Computed values

In experiments on PtB (P63/mmc), the density is 17.253 g/cm³ (X-ray) and a = 3.358, c = 4.058 Å (hexagonal). With DFT (r2SCAN), we obtain for PtB (platinum monoboride) (P63/mmc) a density of 15.17 g/cm³, a mean distance to the nearest neighbour of 1.980 Å, a lattice constant a of 3.907 Å, a lattice constant c of 3.409 Å and a mean distance from the Pt site to its 3 nearest neighbours of 2.256 Å.

With DFT (PBE), we obtain for RhCoCuNi (Pmm2) (Pmm2 order with 100% unlike pairs) a net magnetic moment of 0.9 μB per atom.

With DFT (PBEsol), we obtain for MoRe2O9 (P4/mmm) a density of 6.307 g/cm³, a mean distance to the nearest neighbour of 1.877 Å, a lattice constant a of 3.772 Å, a lattice constant c of 11.33 Å and a mean distance from the Mo site to its 6 nearest neighbours of 1.897 Å.

With DFT (PBEsol), we obtain for RuSTe (Cm) (+2% biaxial strain in (001), no Poisson relaxation) a mean distance to the nearest neighbour of 2.423 Å, a shortest distance from Te to its first shell of neighbours of 2.564 Å and a longest distance from Te to its first shell of neighbours of 2.898 Å.

Calculations on BiSb3Te6 (Cm) (+3% biaxial strain in (100), no Poisson relaxation) with DFT (LDA) (remark: doubtful) yield a density of states within about 0.2 eV of the Fermi level of 0.071 states/eV per atom.

Calculations on fluorite-type PtSn2 with PET-MAD-S 1.6 (machine-learned potential) yield a bulk modulus of 78 GPa.

Experimentally, unstrained YTaO4 (P2/c) has a volume of 12.21 Å³/atom (diffraction). With PET-OMat-S (machine-learned potential), we obtain for M'-yttrium tantalate ((010)-plane biaxial strain: -1%) a volume of 12 Å³ per atom.

Calculations on SrCaF4 (P4/mmm) with WC yield a calculated smallest direct gap of 6.775 eV.

With DFT (r2SCAN), we obtain for Co (cobalt) (Fm-3m) (non-spin-polarized) (remark: doubtful: it includes the strain energy of another functional's geometry) an energy relative to the ferromagnetic start of 479.4 meV per Co atom.

Calculations on an isolated sheet of BiSbSe3 with DFT (LDA) yield a formation energy of -0.2 eV per atom.

Calculations on epsilon-silver vanadium oxide (ε = +3% along [001], all other strain components zero) with DFT (PBE) yield a mean distance to the nearest neighbour of 1.801 Å, a shortest distance from Ag to its first shell of neighbours of 2.363 Å and a longest distance from Ag to its first shell of neighbours of 2.496 Å.

Calculations on HgZnSe2 (P3m1) with DFT (PBEsol) yield a density of 6.876 g/cm³, a mean distance to the nearest neighbour of 2.503 Å, a lattice constant a of 4.146 Å, a lattice constant c of 6.878 Å and a mean distance from the Se site to its 4 nearest neighbours of 2.557 Å.

With MEAM (force field), we obtain for CoPd (R-3m) (-1.5% uniaxial strain along [0001]) a volume of 13 Å³ per atom.

Calculations on Li8VO6 (R-3) ((0001)-plane biaxial strain: +2%) with DFT (PBE) yield a largest spin moment on one atom of 0.974 μB, an energy relative to the unstrained cell of 3.992 meV/atom and a mean in-plane stress, positive in tension of 4.127 GPa.

With rVV10, we obtain for GeInSbS4 (R3m) a volume of 24 Å³ per atom.

Calculations on BaCaSn2O6 (P4/mmm) with rVV10 (remark: doubtful: it includes the strain energy of another functional's geometry) yield a formation energy of -2.3 eV per atom.

Calculations on Cd2MgWO6 (I4/m) with DFT (PBE) yield a formation energy of -1.8 eV per atom.

Calculations on RuCoPtSi6 (Imm2) ((100)-plane biaxial strain: +1.5%) with LAK yield a volume of 15 Å³ per atom.

With DFT (PBEsol), we obtain for AgCuBr2 (R-3m) (using the AgCuCl2 cell parameters) a mean electron effective mass of 0.18 electron masses.

With DFT (PBEsol), we obtain for Ag2CoSn (Pm) a volume of 16 Å³ per atom.

With DFT (PBE), we obtain for Pt2Al3 (P-3m1) (using the Pt2Ga3 cell parameters) a lowest optical phonon at the zone centre (negative if imaginary) of 91.94 cm⁻¹.

Calculations on GaAlPAs (Pmm2) (-0.8% [010] uniaxial strain) with GFN1-xTB (tight binding) yield an energy relative to the unstrained cell of 0.407 meV/atom and a uniaxial stress, positive in tension of -0.748 GPa.

Calculations on Cd6S3Se2Te (P3m1) ((0001)-plane biaxial strain: +1.5%) with Stillinger-Weber (force field) yield a volume of 28 Å³ per atom.

With PBE0@PBE, we obtain for Hf5SiN8 (F-43m) a calculated band gap of 2.9 eV.